DFT results

We ran r2SCAN+D3(BJ) on AlLiSi (P4/nmm) (remark: doubtful: it includes the strain energy of another functional's geometry) and found that its formation energy is -0.18 eV per atom.

We ran PET-OMat-S (machine-learned potential) on BiAgCs2 (Cmcm) and found that its volume is 46.5 Å³ per atom.

When ordered In2S2.5Se0.5(100) (C2) (4.9 Å film) is calculated with GGA-PBE, the electron affinity is 5.36 eV.

We ran rev-vdW-DF2 on the Sb_Te defect (next to 3 Ta) in WTaTe4 (P-6m2) (6.25% Sb) (remark: doubtful: the average over energy may be far from the value at the Fermi level itself, and can even change the other way) and found that its density of states within about 0.4 eV of the Fermi level is 0.471 states/eV per atom.

When ordered In0.5Al0.5N (P3m1) is calculated with r2SCAN0, the computed widest gap near the Fermi level is 2.749 eV and the computed gap between filled and empty levels is 2.749 eV. Experiment gives In0.5Al0.5N (alloy, wurtzite, P63mc) an optical gap of 2.56 eV (film, sputtered on sapphire, degenerate n-type 10^20-10^21 cm-3, Burstein-Moss shifted).

When AuTe2I (Pmma) is calculated with GGA-PBE, the formation energy is -0.15 eV per atom.

When Mg3ICl5 (P31m) is calculated with r2SCAN+D3(BJ), the volume is 24.7 Å³ per atom.

When the Ti_Sc defect in TaScB4 (Pmmm) (1 in 4) is calculated with GGA-PBE, the substitution energy is -0.03 eV.

We ran HSE06 on GaIn2Sc3N6(100) (C2/m) (14.5 Å film) (remark: doubtful: the step to a band edge, which was taken from another method's bands, may not hold here) and found that its electron affinity is 3.90 eV.

We ran GGA-PBE on the V_In[0] defect (site 3 of 4) in Al2In4As3Sb3 (P3m1) (36-atom cell) (remark: doubtful) and found that its net spin moment of the cell is 0.335 μB and its largest spin moment on one atom is 0.154 μB.

When ordered AlP0.6Sb0.4 (Cm) is calculated with r²SCAN (remark: doubtful), the electron effective mass is 0.35 electron masses.

When niobium monoarsenide (I4_1md) is calculated with SevenNet-0 (machine-learned potential), the volume is 18.0 Å³ per atom. In the lab, NbAs (I41md) shows a volume of 17.39 Å³/atom (diffraction).

When CaCuO2 (P4/mmm) is calculated with r2SCAN+SOC, the density of states within about 0.4 eV of the Fermi level is 0.168 states/eV per atom.

When nickel monosilicide (Pmmn) is calculated with r²SCAN, the density of states at the Fermi level is 0.251 states/eV per atom and the mean Fermi velocity is 6.035 10⁵ m/s.

When an atomically thin sheet of Pt3Te2 (I4/mmm) (1 layer) is calculated with PBE+D3(BJ), the mean distance to the nearest neighbour is 2.645 Å, the height between the outermost atoms is 5.171 Å and the lattice constant a is 3.551 Å.

We ran GGA-PBE on a (001) film of NiH (about 7 Å thick) and found that its lattice constant a is 2.632 Å and its height between the outermost atoms is 5.926 Å.

We ran GGA-PBEsol on Pd3TaTi2Si3 (Amm2) and found that its formation energy is -0.81 eV per atom.

We ran GGA-PBEsol on SC16 aluminium arsenide(001) (10.4 Å film) and found that its electron affinity is 4.20 eV. When AlAs (F-43m) is measured, the electron affinity is 3.5 eV (approximate value).

We ran MACE-MPA-0 (machine-learned potential) on the (111) surface of L12 TaCo3 (Pm-3m) (10.4 Å film) and found that its surface energy is 2.56 J/m².

When the S_Mo[0] defect (next to 5 S and 1 Se) in ordered W0.5Mo0.5S1.25Se0.75 (Pm) (24-atom cell, from the pure elements) is calculated with PBE+D3(BJ), the formation energy is 5.57 eV.

We ran GGA-PBE on LaScNb2O8 (I-4) and found that its volume is 12.9 Å³ per atom.

When a sheet of Bi5SbTe9 (Cm) (1 layer) is calculated with PBE+D3(BJ), the formation energy is -0.12 eV per atom.

We ran LDA on the (10-10) surface of hexagonal FeTe (P63/mmc) (3.6 Å film) and found that its density of states within about 0.2 eV of the Fermi level is 1.833 states/eV per atom, its spin polarisation near the Fermi level is -58.42 % and its largest spin moment on one atom is 2.449 μB.

We ran HSE06 on In6PN5(10-10) (P31m) (16.4 Å film) and found that its electron affinity is 4.42 eV.

We ran PBE+D3(BJ) on the P_Te defect (6-fold site) in InSbSTe2 (R3m) (1 in 14) and found that its computed widest gap near the Fermi level is 0.279 eV and its computed gap between filled and empty levels is 0.000 eV.

We ran LDA on ordered Cd0.5Zn0.5S(11-20) (P3m1) (7.9 Å film) (remark: doubtful: it includes the strain energy of another functional's geometry) and found that its surface energy is 0.47 J/m².

When VTiC2 (R-3m) is calculated with GGA-PBE, the computed band gap is 0.00 eV.

When ordered Li2S0.5Se0.5 (R-3m) is calculated with GGA-PBE, the electron effective mass is 0.39 electron masses.

When Pb4AuCo(100) (I422) (10.3 Å film) is calculated with LDA, the mean distance to the nearest neighbour is 2.728 Å, the distance between the film's outermost nuclei is 9.069 Å and the shortest distance between two atoms is 2.603 Å.

When ordered Mg0.5Cd0.5TiO3 (R3) is calculated with GGA-PBEsol, the hole mass (harmonic mean over directions) is 1.933 m_e, the highest zone-centre vibration of the computed cell is 775.6 cm⁻¹ and the energy of mixing from CdTiO3 and MgTiO3 in the R3c structure is 11.59 meV/atom.

We ran GGA-PBEsol on the Hf_Sc defect in TiScC2 (R-3m) (25% Hf) and found that its density of states within about 0.4 eV of the Fermi level is 0.346 states/eV per atom.

When InGa2Al2SbAs4 (Cm) is calculated with LDA, the formation energy is -0.31 eV per atom.